3R-MoS<sub>2</sub>, (0001) plane strained biaxially by -0.5% / PBE+D3(BJ) / cell parameter a: 3.136 angstrom / cell length c: 18.01 angstrom / density: 5.199 g/cm^3 / average distance from each atom to its closest neighbor: 2.395 angstrom / d<sub>min</sub>(S–first shell): 2.395 angstrom / longest S bond length in the first coordination shell: 2.396 angstrom [experimental value: unstrained MoS2 (3R, R3m): a = 3.16, c = 18.33 Å, density 5.0098 g/cm³ (single crystal)]
B2 AuZn / PBEsol / cell parameter a: 3.124 angstrom / density: 14.29 g/cm^3 / average distance from each atom to its closest neighbor: 2.706 angstrom [experimental value: a = 3.157 Å (CsCl type)]
TiO2 (P42/nmc), at 16 GPa / PBEsol / cell parameter a: 3.312 angstrom / cell length c: 4.885 angstrom / density: 4.950 g/cm^3 / average distance from each atom to its closest neighbor: 1.881 angstrom / d<sub>min</sub>(Ti–first shell): 1.881 angstrom / longest Ti bond length in the first coordination shell: 1.881 angstrom [experimental value: TiO2 (tetragonal 4/mmm) at ambient pressure: density 4250 kg/m³ (single crystal)]
ThAl (Cmcm), +3.6% uniaxial strain along [100] / r2SCAN / cell parameter a: 4.650 angstrom / lattice parameter b: 11.37 angstrom / cell length c: 4.130 angstrom / density: 7.881 g/cm^3 / average distance from each atom to its closest neighbor: 2.923 angstrom / d<sub>min</sub>(Th–first shell): 3.207 angstrom [experimental value: ThAl (Cmcm): a = 4.42 Å (on the paper's own axes); unstrained ThAl (Cmcm): density 8.111 g/cm³ (X-ray density)]
rhombohedral ordered Cd<sub>0.8</sub>Zn<sub>0.2</sub>O (No. 166), (0001) plane strained biaxially by +0.8% / PBEsol / cell parameter a: 3.286 angstrom / cell length c: 39.94 angstrom / density: 7.940 g/cm^3 / average distance from each atom to its closest neighbor: 2.301 angstrom / d<sub>min</sub>(Zn–first shell): 2.202 angstrom / longest Zn bond length in the first coordination shell: 2.202 angstrom
SrMn4InO7 (Cmc21) / PBE+U / cell parameter a: 6.241 angstrom / lattice parameter b: 11.35 angstrom / cell length c: 10.67 angstrom
rhombohedral ordered Cd<sub>0.5</sub>Zn<sub>0.5</sub>Se<sub>0.5</sub>Te<sub>0.5</sub> (No. 160), +1.5% axial strain in the [1-100] direction / PBEsol / cell parameter a: 4.342 angstrom / cell length c: 20.95 angstrom / density: 5.657 g/cm^3 / average distance from each atom to its closest neighbor: 2.539 angstrom / d<sub>min</sub>(Cd–first shell): 2.645 angstrom / longest Cd bond length in the first coordination shell: 2.804 angstrom
hexagonal MnB<sub>2</sub> (No. 191) / PBEsol / cell parameter a: 2.988 angstrom / cell length c: 2.884 angstrom / density: 5.703 g/cm^3 / average distance from each atom to its closest neighbor: 1.899 angstrom / d<sub>min</sub>(Mn–first shell): 2.248 angstrom / longest Mn bond length in the first coordination shell: 2.248 angstrom [experimental value: a = 3.008 Å (C32), density 5.3 g/cm³ (hexagonal, 298 K)]
orthorhombic ordered CoSn<sub>0.5</sub>Si<sub>0.5</sub> (No. 44), (100) plane strained biaxially by -3% / PBE / cell parameter a: 5.213 angstrom / lattice parameter b: 7.731 angstrom / cell length c: 8.540 angstrom / density: 7.662 g/cm^3 / average distance from each atom to its closest neighbor: 2.382 angstrom / d<sub>min</sub>(Sn–first shell): 2.458 angstrom
orthorhombic SiC (No. 58) / PBEsol / cell parameter a: 5.093 angstrom / lattice parameter b: 5.555 angstrom / cell length c: 3.074 angstrom / density: 3.063 g/cm^3 / average distance from each atom to its closest neighbor: 1.743 angstrom [experimental value: SiC (6H, P63mc): density 3210 kg/m³ (300 K)]
rhombohedral ordered Sn<sub>0.2</sub>Si<sub>0.3</sub>Ge<sub>0.5</sub> (No. 160) / PBEsol / cell parameter a: 4.084 angstrom / cell length c: 50.11 angstrom / density: 4.713 g/cm^3 / average distance from each atom to its closest neighbor: 2.447 angstrom / d<sub>min</sub>(Ge–first shell): 2.393 angstrom / longest Ge bond length in the first coordination shell: 2.640 angstrom
β-Sb<sub>2</sub>Te<sub>3</sub>, 4 GPa / PBE+D3(BJ) / cell parameter a: 14.86 angstrom / lattice parameter b: 4.129 angstrom / cell length c: 9.135 angstrom / density: 7.429 g/cm^3 / average distance from each atom to its closest neighbor: 2.893 angstrom / d<sub>min</sub>(Sb–first shell): 2.879 angstrom [experimental value: Sb2Te3 (R-3m) at ambient pressure: density 6.57 g/cm³]
AuTe₂I (No. 51), +3% biaxial strain in the (010) plane / r2SCAN / cell parameter a: 13.38 angstrom / lattice parameter b: 4.033 angstrom / cell length c: 4.949 angstrom / density: 7.202 g/cm^3 / average distance from each atom to its closest neighbor: 2.912 angstrom / d<sub>min</sub>(Au–first shell): 2.713 angstrom [experimental value: AuTe2I (Pmma): a = 12.579, b = 4.056, c = 4.741 Å (diffraction, on the paper's own axes)]
tetragonal ordered Zr<sub>0.2</sub>Ti<sub>0.8</sub>N (No. 139) / LDA / cell parameter a: 3.022 angstrom / cell length c: 21.25 angstrom / density: 6.035 g/cm^3 / average distance from each atom to its closest neighbor: 2.068 angstrom
orthorhombic Ta<sub>5</sub>TiC<sub>6</sub> (No. 65), -0.75% axial strain in the [100] direction / PBEsol / cell parameter a: 4.389 angstrom / cell length c: 4.429 angstrom / density: 13.21 g/cm^3 / average distance from each atom to its closest neighbor: 2.188 angstrom / average transverse strain: 0.124 %
orthorhombic Ge<sub>2</sub>SbS<sub>2</sub>I<sub>3</sub> (No. 63), 0.5 GPa / rev-vdW-DF2 / cell parameter a: 4.124 angstrom / lattice parameter b: 13.60 angstrom / cell length c: 15.68 angstrom / density: 5.377 g/cm^3 / average distance from each atom to its closest neighbor: 2.749 angstrom / d<sub>min</sub>(I–first shell): 3.009 angstrom